{"compound": "B2 Co1 W2", "space_group": "P4/mbm", "method": "DFT (PBEsol)", "formation energy [eV per atom]": -0.4}
{"compound": "C1 Fe2 Sn1 W1", "space_group": "P4/mmm", "system": "-2% biaxial strain in the (001) plane", "method": "PBEsol+DMFT", "calculated band gap [eV]": 0.0}
{"compound": "Al1 Cu1 S2", "space_group": "Fdd2", "method": "HSEsol", "onset of strong absorption (10 per μm) [eV]": 4.151, "reflectance at 589 nm [%]": 17.98, "refractive index at 589 nm": 2.473, "extinction coefficient at 589 nm": 0.000, "refractive index at 193 nm": 2.273, "extinction coefficient at 193 nm": 0.988, "measured": "Al1 Cu1 S2 (chalcopyrite, I-42d): refractive index = 2.4"}
{"compound": "Co5 Pt1 Ta1 Ti1", "space_group": "Pmm2", "method": "MS-B86bl", "formation energy [eV per atom]": -0.4}
{"compound": "Sr2Ge3Se8", "space_group": "C2/m", "method": "HSE06 hybrid DFT", "mean distance from the Se site to its first shell of neighbours [Å]": 2.559}
{"compound": "In5P3Sb2", "space_group": "Imm2", "method": "vdW-DF2", "remark": "doubtful: it includes the strain energy of another functional's geometry", "formation energy [eV per atom]": -0.1}
{"compound": "C32H16O6", "space_group": "P21/c", "system": "at 1 GPa", "method": "PET-OMAD-S+D3(BJ) (machine-learned potential)", "lowest optical phonon at the zone centre (negative if imaginary) [cm⁻¹]": 22.67}
{"compound": "Ga2 Se4 Zn1", "space_group": "Fd-3m", "method": "TASK", "mean electron effective mass [electron masses]": 0.41}
{"compound": "Nb6MoCo5", "space_group": "Immm", "method": "DFT (PBEsol)", "net magnetic moment [μB per atom]": 0.6}
{"compound": "Kr", "space_group": "Fm-3m", "system": "+3% biaxial strain in the (111) plane", "method": "DD-RSH-CAM", "calculated smallest direct gap [eV]": 12.59, "measured": "unstrained Kr (solid, Fm-3m): band gap = 11.6 eV (single crystal)"}
{"compound": "C10H6O6", "space_group": "C2/c", "system": "at 6 GPa", "method": "HSE06+D3", "calculated smallest direct gap [eV]": 3.023}
{"compound": "ordered Bi2S0.5Se0.5Te2", "space_group": "R3m", "method": "DFT-LDA", "calculated band gap [eV]": 0.2}
{"compound": "ZnIn2SnSb4", "space_group": "Amm2", "method": "DFT (PBEsol)", "reflectance at 589 nm [%]": 41.05, "refractive index at 589 nm": 4.076, "extinction coefficient at 589 nm": 1.375, "refractive index at 193 nm": 0.738, "extinction coefficient at 193 nm": 2.043}
{"compound": "O1 Ti6", "space_group": "P-31c", "system": "+2% biaxial strain in the (0001) plane", "method": "r2SCAN meta-GGA", "strain normal to the (0001) plane [%]": -1.116}
{"compound": "Rb2Pb2AsP", "space_group": "R3m", "system": "on the lattice of Cs2Pb2AsP", "method": "GW (G₀W₀@PBE)", "calculated smallest direct gap [eV]": 0.730}
{"compound": "B-Ta2O5", "method": "LAK", "calculated smallest direct gap [eV]": 4.013, "measured": "Ta2O5 (Amm2): band gap = 4.0 eV (powder, diffuse reflectance)"}